First-principles data

Task: estimate the r2SCAN result for La2Zr2O7 (space group Fd-3m) (+2% biaxial strain in the (001) plane, other dimensions held).
Answer: hole mass (harmonic mean over directions) 0.840 m_e, energy relative to the unstrained cell 13.62 meV/atom and mean in-plane stress, positive in tension 7.268 GPa

Q: What does PBEsol give for TaTi3C4 (space group Pm-3m) (lattice fixed to that of Hf3TaC4)?
A: The bulk modulus is 147 GPa.

Q: What does PET-OMAD-S (machine-learned potential) give for Al5Ga3N6Sb2 (space group Cm)?
A: The bulk modulus is 112 GPa.

Q: What does r2SCAN give for CClN (space group I4mm) (at 4.5 GPa)?
A: The mean electron effective mass is 1.08 electron masses.

Q: What does PET-MAD-S 1.6 (machine-learned potential) give for PaRu2In (space group Fm-3m) (+0.8% biaxial strain in the (001) plane)?
A: The lowest optical phonon at the zone centre (negative if imaginary) is 102.3 cm⁻¹.

Task: estimate the PBEsol result for KLiNb2Se6 (space group R3).
Answer: formation energy -0.85 eV per atom

Task: estimate the SevenNet-l3i5 (machine-learned potential) result for paraelectric LiNbO3 (space group R-3c).
Answer: formation energy -2.45 eV per atom
Experiment gives LiNbO3 (rhombohedral, R3c) a formation enthalpy of -1342 kJ/mol, or -2.782 eV/atom (powder, 298 K, oxide melt solution calorimetry with thermochemical cycle).

Q: What does AK13 give for CsNa2TaSe4 (space group I-42m)?
A: The mean electron effective mass is 1.62 electron masses.